{"compound": "Cu2GeS2Se", "space_group": "Imm2, #44", "system": "under biaxial strain of -1% in the (001) plane", "method": "DFT (r2SCAN)", "a [Å]": 3.792, "b [Å]": 11.15, "unit-cell edge length c [Å]": 5.442, "ρ [g/cm3]": 4.948, "mean nearest-neighbour distance [Å]": 2.274, "shortest bond length from Ge to its first coordination sphere [Å]": 2.219}
{"compound": "AcKSe2", "space_group": "R-3m", "system": "-2% biaxial strain in the (0001) plane", "method": "DFT (r2SCAN)", "a [Å]": 4.484, "unit-cell edge length c [Å]": 23.34, "ρ [g/cm3]": 5.197, "mean nearest-neighbour distance [Å]": 3.178, "shortest bond length from K to its first coordination sphere [Å]": 3.373, "maximum distance from K to its first-shell neighbors [Å]": 3.373}
{"compound": "ilmenite-type NaNbO3", "space_group": "R-3", "system": "-1% biaxial strain in the (0001) plane", "method": "DFT (r2SCAN)", "a [Å]": 5.289, "unit-cell edge length c [Å]": 15.64, "ρ [g/cm3]": 4.309, "mean nearest-neighbour distance [Å]": 1.976, "shortest bond length from O to its first coordination sphere [Å]": 1.886, "maximum distance from O to its first-shell neighbors [Å]": 1.886, "expt.": "unstrained NaNbO3 (R-3): a = 5.343, c = 15.649 Å (time-of-flight powder neutron diffraction); unstrained NaNbO3 (natroniobite): density 4.4 g/cm³ (natural mineral, specific gravity)"}
{"compound": "ScMnAsO", "space_group": "P4/nmm, #129", "system": "under biaxial strain of -0.5% in the (001) plane", "method": "DFT (r2SCAN)", "a [Å]": 3.790, "unit-cell edge length c [Å]": 8.534, "ρ [g/cm3]": 5.170, "mean nearest-neighbour distance [Å]": 2.300, "shortest bond length from As to its first coordination sphere [Å]": 2.485, "maximum distance from As to its first-shell neighbors [Å]": 2.485}